DFT results

WMoSi4 in Cmmm
functional: GGA-PBE
formation energy from the elements: -0.42 eV per atom

rhombohedral ordered Mg₀.₄Zn₀.₆S in R3m
functional: PET-OMAD-S (machine-learned potential)
formation energy from the elements: -1.05 eV per atom

hexagonal N2 W1 Zr1 in P6̄m2
functional: GGA-PBE
remark: doubtful: it includes the strain energy of another functional's geometry
formation energy from the elements: -0.93 eV per atom

WMoS4 in Pmmn, sheet, 1 layer
functional: PBE+D3(BJ)
formation energy from the elements: -0.90 eV per atom

monoclinic Se4 Sn1 Ta1 in P2/m
functional: PET-OMat-S (machine-learned potential)
remark: doubtful: it includes the strain energy of another functional's geometry
formation energy from the elements: -0.53 eV per atom

Hf4Se3STe4, sheet
functional: GGA-PBE
formation energy from the elements: -1.11 eV per atom

C11b CuZr₂
functional: LDA
remark: doubtful: it includes the strain energy of another functional's geometry
formation energy from the elements: -0.12 eV per atom
expt.: formation enthalpy -32.85 kJ/mol (high-temperature calorimetry)

tetragonal La1 Nb1 O8 Sc1 Ta1 in I4̄
functional: SevenNet-l3i5+D3(BJ) (machine-learned potential)
formation energy from the elements: -3.11 eV per atom

cubic Cd4 Li8 Pd3 Sn1 in Pm3̄m
functional: LDA
remark: doubtful: it includes the strain energy of another functional's geometry
formation energy from the elements: -0.39 eV per atom

monoclinic Ge1 Ni1 Pd1 Si1 in Pm
functional: GGA-PBEsol
formation energy from the elements: -0.47 eV per atom

monoclinic Ge2 Ni1 Pd3 Pt2 Si1 in Pm
functional: MACE-MPA-0 (machine-learned potential)
formation energy from the elements: -0.53 eV per atom

V2SnMoO8 in Immm
functional: LAK
remark: doubtful: it includes the strain energy of another functional's geometry
formation energy from the elements: -2.40 eV per atom

rhombohedral ordered In₀.₂₅Ga₀.₇₅P₀.₂₅Sb₀.₇₅ in R3m
functional: GGA-PBE
formation energy from the elements: -0.15 eV per atom

Pb8Se3STe4 in R-3m
functional: MACE-MPA-0 (machine-learned potential)
formation energy from the elements: -0.49 eV per atom

rhombohedral In1 Sb1 Se1 Te2 in R3m
functional: PET-MAD-S 1.6+D3(BJ) (machine-learned potential)
formation energy from the elements: -0.36 eV per atom

rhombohedral yttrium monochloride in R3̄m, isolated sheet, 1 ML
functional: PBE+D3(BJ)
formation energy from the elements: -1.52 eV per atom

Ge3SiO8 in P2/m
functional: GGA-PBEsol
formation energy from the elements: -1.99 eV per atom

MgCdZn3S5 in R3m
functional: PBE+D3(BJ)
remark: doubtful: it includes the strain energy of another functional's geometry
formation energy from the elements: -0.96 eV per atom

hexagonal niobium(IV) selenide in P6₃/mmc
functional: PET-OMAD-S (machine-learned potential)
remark: doubtful: it includes the strain energy of another functional's geometry
formation energy from the elements: -0.88 eV per atom

Sn2CSi9 in P3
functional: r²SCAN
remark: doubtful: it includes the strain energy of another functional's geometry
formation energy from the elements: 0.15 eV per atom

rhombohedral Ga1 In1 O3 in R32
functional: GGA-PBEsol
formation energy from the elements: -1.77 eV per atom

α-platinic oxide in P6₃mc, isolated sheet, 1 ML
functional: LDA
remark: doubtful: it includes the strain energy of another functional's geometry
formation energy from the elements: -0.71 eV per atom

sinoite (disilicon dinitride oxide)
functional: GGA-PBEsol
formation energy from the elements: -1.73 eV per atom
expt.: formation enthalpy -888 kJ/mol (powder, 298.15 K, Knudsen-cell mass spectrometry)

trigonal zirconium(IV) telluride in P3̄m1
functional: PBE+D3(BJ)
formation energy from the elements: -0.89 eV per atom
expt.: formation enthalpy -294.1 kJ/mol (powder, 298.15 K, fluorine combustion calorimetry)

tetragonal F1 P1 Pb1 Zn1 in P4/nmm
functional: GGA-PBEsol
formation energy from the elements: -0.90 eV per atom

monoclinic Al1 In5 N6 in P2/m
functional: LDA
remark: doubtful: it includes the strain energy of another functional's geometry
formation energy from the elements: -0.20 eV per atom

hexagonal Nb6 Sn6 Y1 in P6/mmm
functional: GGA-PBE
formation energy from the elements: -0.32 eV per atom

monoclinic Pb6 S5 Se1 in C2/m
functional: PET-OMat-S (machine-learned potential)
formation energy from the elements: -0.55 eV per atom

monoclinic Bi1 Sb1 Te3 in P2₁/m
functional: r2SCAN+D3(BJ)
formation energy from the elements: -0.20 eV per atom

tetragonal Al1 Mn3 Zn2 in P4/mmm
functional: MACE-MPA-0 (machine-learned potential)
formation energy from the elements: -0.09 eV per atom

Ta2Si in I4/mcm
functional: PET-OMat-S (machine-learned potential)
formation energy from the elements: -0.57 eV per atom
expt.: formation enthalpy -30.7 kcal/mol (tetragonal)

TaSnS4 in P2/m, sheet, 1 layer
functional: GGA-PBEsol
remark: doubtful: it includes the strain energy of another functional's geometry
formation energy from the elements: -0.71 eV per atom